{"formula": "zinc blende AlP", "case": "(110) face, 7.7 Å film", "xc": "DFT (PBE)", "electron affinity χ [eV]": 4.35}
{"formula": "SnSi3", "sg": "R3m", "case": "(11-20) face, 6.1 Å film, hydrogen-capped", "xc": "DFT (PBEsol)", "VBM depth below vacuum [eV]": 4.70}
{"formula": "HgZnSeTe", "sg": "R3m", "case": "(11-20) face, 6.5 Å film", "xc": "revPBE", "electron affinity χ [eV]": 3.78}
{"formula": "Fe3Pt2Ni3", "sg": "P-4m2", "case": "Ga on the Fe site (Ga_Fe) (next to 4 Fe, 4 Ni and 4 Pt), 16.7% Ga", "xc": "r2SCAN meta-GGA", "density of states within about 0.4 eV of the Fermi energy [states/eV per atom]": 0.655, "DOS spin polarization near EF [%]": -60.70, "total spin moment ms of the cell [Bohr magnetons]": 21.26, "highest spin moment of any atom [Bohr magnetons]": 3.229}
{"formula": "Pd6ZnHg", "sg": "P-6m2", "case": "neutral antisite Zn on the Pd sublattice (Zn_Pd) (site 2 of 2), 24-atom cell, from the pure elements", "xc": "DFT (PBE)", "remark": "doubtful: it includes the strain energy of another functional's geometry", "formation energy E_f [eV]": -1.00}
{"formula": "GeSi3", "sg": "P3m1", "xc": "DFT (PBE)", "computed HOMO-LUMO energy gap ΔEHL [eV]": 0.186}
{"formula": "Al4PSbAs2", "sg": "Pm", "xc": "RPBE", "computed bandgap [eV]": 0.87}
{"formula": "Zn2GeSiN4", "sg": "Pc", "case": "neutral Si interstitial (Si_i), 32-atom cell, from the pure elements", "xc": "DFT (PBEsol)", "formation energy E_f [eV]": 5.96}
{"formula": "In2GaAlO6", "sg": "P-6m2", "xc": "HSE06@PBE", "computed width of the largest electronic gap close to EF [eV]": 3.517, "computed HOMO-LUMO energy gap ΔEHL [eV]": 3.517}
{"formula": "HfZrC2", "sg": "R-3m", "case": "(10-10) face, 5.7 Å film", "xc": "DFT (PBE)", "remark": "doubtful: it includes the strain energy of another functional's geometry", "surface energy per unit area [J m⁻²]": 3.81}
{"formula": "hP12-WB2", "case": "neutral B interstitial (B_i), 48-atom cell, B-rich", "xc": "DFT (PBEsol)", "formation energy E_f [eV]": 3.05}
{"formula": "InP", "case": "(110) slab, about 8 Å thick, with As for the outermost P", "xc": "DFT (PBE)", "electron affinity χ [eV]": 3.81}
{"formula": "cubic K2PtBr6", "sg": "Fm-3m", "experimental value": "volume 30.80 Å³/atom (diffraction)", "xc": "SevenNet-0+D3(BJ) (machine-learned potential)", "volume per atom [Å³/atom]": 29.2}
{"formula": "BAs", "sg": "P63/mmc", "case": "isolated sheet, 1 layer", "xc": "rev-vdW-DF2", "mean nearest-neighbour (NN) spacing [Å]": 1.958, "thickness between the outermost atoms [Å]": 0.000, "lattice parameter a [Å]": 3.391}
{"formula": "CuAl2O2S2", "sg": "Imma", "case": "As on the S site (As_S), 1 in 8", "xc": "DFT (PBEsol)", "ΔE_sub [eV]": 1.96}
{"formula": "PtPdGe2", "sg": "Pmn21", "xc": "DFT (PBE)", "density of states within about 0.4 eV of the Fermi energy [states/eV per atom]": 0.308}
{"formula": "ZnHgSSe", "sg": "P3m1", "xc": "Stillinger-Weber (force field)", "volume per atom [Å³/atom]": 24.0}
{"formula": "Ga4SeS3", "sg": "P3m1", "case": "neutral antisite Ga on the Se sublattice (Ga_Se), under -0.8% of biaxial strain in the (0001) plane, 32-atom cell, from the pure elements", "xc": "rev-vdW-DF2", "formation energy E_f [eV]": 2.73}
{"formula": "Sr2FeO3Cl", "sg": "P4/nmm", "case": "N on the O site (N_O) (next to 2 Fe), 8.33% N", "xc": "DFT (PBE)", "remark": "doubtful", "density of states within about 0.4 eV of the Fermi energy [states/eV per atom]": 0.241, "DOS spin polarization near EF [%]": -33.76}
{"formula": "LiGaSe2", "sg": "I-42d", "case": "(110) face, 10.4 Å film", "xc": "DFT-LDA", "VBM depth below vacuum [eV]": 6.18}
{"formula": "Sr2TeSe", "sg": "P4/mmm", "xc": "GW (G₀W₀@PBE)", "computed bandgap [eV]": 2.92}
{"formula": "PtCuAl2", "sg": "P4/mmm", "case": "neutral antisite Cu on the Pt sublattice (Cu_Pt), 32-atom cell", "xc": "DFT (PBEsol)", "density of states within about 0.4 eV of the Fermi energy [states/eV per atom]": 0.253}
{"formula": "LuSH", "sg": "P4/nmm", "case": "neutral H interstitial (H_i), 24-atom cell, from the pure elements", "xc": "RPBE", "remark": "doubtful: it includes the strain energy of another functional's geometry", "formation energy E_f [eV]": 2.26}
{"formula": "Na2Au2PbGe", "sg": "Cm", "case": "neutral B in an interstitial position (B_i), 24-atom cell, from the pure elements", "xc": "optB86b-vdW", "remark": "doubtful: it includes the strain energy of another functional's geometry", "formation energy E_f [eV]": 1.95}
{"formula": "CdZnO2", "sg": "P3m1", "case": "Mg on the Zn site (Mg_Zn), 11.1% Mg", "xc": "r2SCAN meta-GGA", "remark": "doubtful", "⟨dNN⟩ (dopant site, 4-fold coordination) [Å]": 2.007}
{"formula": "NbNi3", "sg": "Pmmn", "case": "(100) face, 6.4 Å film", "xc": "DFT (PBE)", "mean nearest-neighbour (NN) spacing [Å]": 2.511, "film thickness t from the outermost nuclear positions [Å]": 4.224, "minimum interatomic distance [Å]": 2.451}
{"formula": "RuPt", "sg": "C2/m", "xc": "DFT (PBE)", "remark": "doubtful: it includes the strain energy of another functional's geometry", "E_form [eV atom⁻¹]": 0.10}
{"formula": "B20 MnGe", "xc": "DFT (PBE)", "E_form [eV atom⁻¹]": -0.13}
{"formula": "MgCd2Zn3O6", "sg": "P3m1", "case": "Al substituting for Cd (site 2 of 2), 1 in 6", "xc": "DFT (PBE)", "remark": "doubtful", "ΔE_sub [eV]": -4.80}
{"formula": "Al3P2As", "sg": "P3m1", "case": "(11-20) face, 7.8 Å film", "xc": "HSE06@PBE", "computed direct band gap [eV]": 2.165}
{"formula": "Zn3CdSe2STe", "sg": "Pmm2", "xc": "Stillinger-Weber (force field)", "volume per atom [Å³/atom]": 24.7}
{"formula": "Ga3AlP2As2", "sg": "P3m1", "case": "neutral Ga vacancy (V_Ga) (site 3 of 3), 32-atom cell, from the pure elements", "xc": "DFT (PBEsol)", "formation energy E_f [eV]": 3.74}